DFT results

Formula; Space group; Case; Method; Remark; Result; lab value
MoW2Al6; #21; at 6 GPa; HSE06; -; density of states within about 0.2 eV of the Fermi level 0.496 states/eV per atom; -
SrTa2O6; #123; -; HSE06; -; "onset of strong absorption (10 per μm) 4.870 eV; reflectance at 589 nm 12.10 %; refractive index at 589 nm 2.067; extinction coefficient at 589 nm 0.000; refractive index at 193 nm 2.385; extinction coefficient at 193 nm 1.031"; -
InAl5SbAs5; #156; at 2 GPa; r2SCAN; -; median energy of the optical transitions 4.613 eV; -
Hg4SSe3; #25; -; r2SCAN; -; "lattice constant a 4.324 Å; lattice constant b 8.660 Å; lattice constant c 6.118 Å; density 7.765 g/cm³; mean distance to the nearest neighbour 2.623 Å"; -
SiCl4; #217; at 0.5 GPa; DD-r2SCANH; doubtful: the result may owe much to the strain of another method's geometry; "reflectance at 589 nm 4.240 %; refractive index at 589 nm 1.519; refractive index at 193 nm 1.610"; -
La4SnPbO10; P2/m; +4.5% uniaxial strain along [010], other dimensions held; B3LYP; -; computed smallest direct gap 2.774 eV; -
NbWC2; #25; +3% [100] uniaxial strain; rev-vdW-DF2; -; density of states within about 0.4 eV of the Fermi level 0.548 states/eV per atom; -
FeNi3; #123; -; r2SCAN; "not the ground state; doubtful"; volume 11 Å³/atom; FeNi3 (Pm-3m): volume = 11.14 Å³/atom (diffraction)
La2PbI2; #166; -; LDA; -; hole mass (harmonic mean over directions) 0.629 m_e; -
CaBi2O6; #162; -; MACE-MPA-0 (machine-learned potential); -; lowest optical phonon at the zone centre (negative if imaginary) 67.99 cm⁻¹; -
1T-Sc2CCl2; -; -; rVV10; -; electron effective mass 0.56 m_e; -
KRuBi2O6; #146; -3.6% (0001) biaxial strain; PBEsol; -; magnetic moment 0.1 μB/atom; -
1T-NbSe2; -; -; rev-vdW-DF2; -; volume 22 Å³/atom; NbSe2 (P-6m2): volume = 21.56 Å³/atom (diffraction)
HfCo6Ge6; #191; -; PBEsol; -; volume 13 Å³/atom; -
TiGeO4; I-4m2; -; r2SCAN; -; "shear modulus (Hill average) 76.45 GPa; Young's modulus (Hill average) 203.9 GPa; elastic constant C11 367.5 GPa; elastic constant C12 121.6 GPa; elastic constant C13 152.5 GPa"; -
Sn4Se3Te; -; sheet, +1.5% biaxial strain in its plane; HSE06; -; electron affinity 3.2 eV; -